At the PBEsol level, a Cd_Ga center in GaO (gallium monoxide) (space group Immm) (substituted fraction x = 1/18) shows a computed widest band gap in the vicinity of the Fermi level of 1.542 eV and a computed gap between the highest occupied and lowest unoccupied levels of 0.000 eV. At the PBEsol level, an I_Cl center in Eu2H3Cl (space group P-3m1) (substituted fraction x = 1/4) shows a computed gap between the highest occupied and lowest unoccupied levels of 0.000 eV. According to r2SCAN+rVV10, the Ni2La2Ca(110) surface (space group Cmmm) (12.1 Å thick layer) has a workfunction of 2.65 eV. At the HSE06 level, the (010) surface of Ge2Si5C (space group Cm) (3.7 Å film) shows an EA of 4.42 eV. At the r2SCAN+D3(BJ) level, a two-dimensional structure of gamma-H4NBr (thickness 1 layer) shows a computed lowest direct bandgap of 5.700 eV. According to HSE06, the (110) surface of Ir2ZnAl (space group Fm-3m) (6.3 Å film) (remark: doubtful: it includes the strain energy of another functional's geometry) has a surface formation energy of 2.37 J m⁻². According to DSH, substitutional vanadium on the La site in A-lanthanum oxide (substituted fraction x = 1/18) (remark: doubtful) has a computed widest band gap in the vicinity of the Fermi level of 5.221 eV. As measured, undoped La2O3 (P-3m1) has a band gap of 5.5 eV (optical edge). According to HSE06, BiAlCa2O6 (space group P2_1/c) has a lattice parameter a of 5.427 Å, a b of 5.548 Å, a lattice parameter c of 9.426 Å, a density of 5.876 g/cc, a mean nearest-neighbor separation of 2.025 Å and a cell angle beta (conventional cell) of 124.8 deg. At the HSE06 level, a neutral V_Ga center (site 5 of 5) in Al2Ga5P7 (space group R3m) (42-atom cell, chemical potentials of the pure elements) (remark: doubtful: it includes the strain energy of another functional's geometry) shows an E_form of 5.55 eV. According to PBEsol, the MoWLa2C3(010) surface (space group Cm) (5.1 Å thick layer) has a workfunction of 2.90 eV. According to r²SCAN, a La_Sr center in Zn2IrSr (space group R3m) (substituted fraction x = 1/8) has a lattice parameter a of 4.359 Å, a lattice parameter c of 15.99 Å, an average distance from the dopant site to its 11 nearest neighbors of 3.286 Å and a ΔV/V (per-atom volumes) of -0.713 %. According to PBEsol, CaHf3Pd12 (space group P4/mmm) has a DOS within ~0.4 eV of E_F of 0.330 states/eV per atom. At the N12 level, the (100) surface of TiTa5 (space group P21/m) (10.7 Å film) shows a DOS within ~0.2 eV of E_F of 1.543 states/eV per atom. According to HSE06, AgK2Cs3Sb2 (space group R-3m) has a computed widest band gap in the vicinity of the Fermi level of 1.573 eV and a computed gap between the highest occupied and lowest unoccupied levels of 1.573 eV. According to SevenNet-l3i5 (machine-learned potential), a neutral Mg vacancy (site 1 of 3) in Mg3Cd3S4Te2 (space group Pm) (24-atom cell, from the pure elements) has an E_form of 3.58 eV. According to PBEsol, Ca2OS (space group Pmmn) has a volume per atom of 18.8 A^3/atom.